{"compound": "Ba2PbTe3", "space_group": "P-3m1", "system": "+1% biaxial strain in the (0001) plane", "method": "DFT-LDA", "computed direct gap E_g,dir [eV]": 1.446}
{"compound": "Al3As4In2P", "space_group": "Imm2, orthorhombic", "system": "+1% biaxial strain in the (001) plane", "method": "HSE06 hybrid DFT", "computed direct gap E_g,dir [eV]": 1.895}
{"compound": "C5H5N3S", "space_group": "P-1, triclinic", "method": "DD-r2SCANH", "computed direct gap E_g,dir [eV]": 4.488}
{"compound": "S3Se3TiZr2", "space_group": "R3, rhombohedral", "method": "HSE06+D3", "computed direct gap E_g,dir [eV]": 1.526}
{"compound": "Ag4SiGeS6", "space_group": "Cm", "system": "at 8 GPa", "method": "DD-RSH-CAM", "computed direct gap E_g,dir [eV]": 2.514}
{"compound": "Ga4O12ScY3", "space_group": "Pm, monoclinic", "system": "on the lattice of Y3ScAl4O12", "method": "DFT-LDA", "computed direct gap E_g,dir [eV]": 4.822}
{"compound": "Sc2H2FBr3", "space_group": "P3m1", "system": "+6.75% shear strain between [11-20] and [0001]", "method": "DFT-LDA", "computed direct gap E_g,dir [eV]": 2.888}
{"compound": "Cl4LiLu", "space_group": "I41/a, tetragonal", "method": "DFT-LDA", "computed direct gap E_g,dir [eV]": 4.545}
{"compound": "CCl4", "space_group": "C2/c", "method": "HSE06+D3", "computed direct gap E_g,dir [eV]": 6.314}
{"compound": "demicheleite-(I) (bismuth sulfoiodide)", "space_group": "Pnma, orthorhombic", "method": "PBE0@PBE", "computed direct gap E_g,dir [eV]": 3.173, "experiment": "smallest direct gap = 1.63 eV (room-temperature photoluminescence peak)"}
{"compound": "C20H13Br2As", "space_group": "P-1", "method": "HSE06+D3", "computed direct gap E_g,dir [eV]": 3.998}
{"compound": "Cu2Se2TeTi", "space_group": "Imm2, orthorhombic", "method": "HSEsol", "computed direct gap E_g,dir [eV]": 1.295}
{"compound": "C18H14O2S2", "space_group": "P-1, triclinic", "system": "at 1 GPa", "method": "HSE06+D3(BJ)", "computed direct gap E_g,dir [eV]": 1.726, "harmonic average of the effective mass of holes over crystal directions [m_0]": 1.578}
{"compound": "HfO4Sn", "space_group": "Cc, monoclinic", "method": "DFT-LDA", "computed direct gap E_g,dir [eV]": 3.818}
{"compound": "BiBr6Cs2In", "space_group": "Fm-3m, cubic", "method": "B3LYP", "computed direct gap E_g,dir [eV]": 1.812}
{"compound": "C18H22Al2O4Se2", "space_group": "P-1, triclinic", "system": "at 4 GPa", "method": "r2SCAN+D3(BJ)", "computed direct gap E_g,dir [eV]": 3.673}
{"compound": "C6H8B2O4", "space_group": "P-1", "method": "N12-SX", "computed direct gap E_g,dir [eV]": 4.431}
{"compound": "PdSSn", "space_group": "Pca21, orthorhombic", "method": "r2SCAN meta-GGA", "computed direct gap E_g,dir [eV]": 0.414}
{"compound": "huntite-type Al3B4O12Y", "method": "HSE12s", "computed direct gap E_g,dir [eV]": 7.851, "experiment": "optical gap = 7.29 eV (vacuum-ultraviolet transmission cutoff)"}
{"compound": "vacancy-ordered double perovskite rubidium hexachlorostannate", "method": "HSE06@PBE", "computed direct gap E_g,dir [eV]": 3.866, "experiment": "optical gap = 4.42 eV (powder, diffuse reflectance)"}
{"compound": "C10H34N4Rb2O22P4", "space_group": "P-1", "method": "DD-r2SCANH", "computed direct gap E_g,dir [eV]": 7.796}
{"compound": "zinc sulfide", "space_group": "Cmcm, orthorhombic", "method": "HSE06 hybrid DFT", "computed direct gap E_g,dir [eV]": 3.271, "harmonic average of the effective mass of holes over crystal directions [m_0]": 0.405, "experiment": "ZnS (phase not stated): hole mass = 0.59 m_e; ZnS (zinc blende, F-43m): band gap = 3.68 eV (direct, bulk)"}
{"compound": "PtS6SnTi", "space_group": "P3m1, trigonal", "system": "+0.8% biaxial strain in the (0001) plane", "method": "HSE06 hybrid DFT", "computed direct gap E_g,dir [eV]": 1.119}
{"compound": "Al2In2Li4S5Se3", "space_group": "P1, triclinic", "system": "+1% biaxial strain in the (100) plane", "method": "CAM-B3LYP", "computed direct gap E_g,dir [eV]": 6.255}
{"compound": "BrC3N", "space_group": "P21/m, monoclinic", "system": "at 3 GPa", "method": "AM05", "computed direct gap E_g,dir [eV]": 3.284}
{"compound": "CdGeO6Zn3", "space_group": "R3m, rhombohedral", "system": "on the lattice of CdZn3SnO6", "method": "evGW0@r2SCAN", "computed direct gap E_g,dir [eV]": 1.140}
{"compound": "Pb4SeTe4Zn", "space_group": "Cm, monoclinic", "method": "HSE06 hybrid DFT", "computed direct gap E_g,dir [eV]": 1.150}
{"compound": "zinc aluminate spinel", "space_group": "Fd-3m, cubic", "method": "DFT-LDA", "computed direct gap E_g,dir [eV]": 4.003}
{"compound": "HgPb4Te5", "space_group": "C2/m, monoclinic", "method": "r2SCAN meta-GGA", "remark": "doubtful: the gap is so narrow that the bands may be crossed or inverted", "computed direct gap E_g,dir [eV]": 0.737}
{"compound": "C22H10Cl4N2", "space_group": "P-1, triclinic", "system": "at 1.5 GPa", "method": "sX-LDA", "computed direct gap E_g,dir [eV]": 1.651}
{"compound": "InN4ScY2", "space_group": "Pmmm, orthorhombic", "method": "HSE06 hybrid DFT", "computed direct gap E_g,dir [eV]": 1.752}
{"compound": "carbon dioxide-III", "method": "DD-RSH-CAM", "computed direct gap E_g,dir [eV]": 12.90}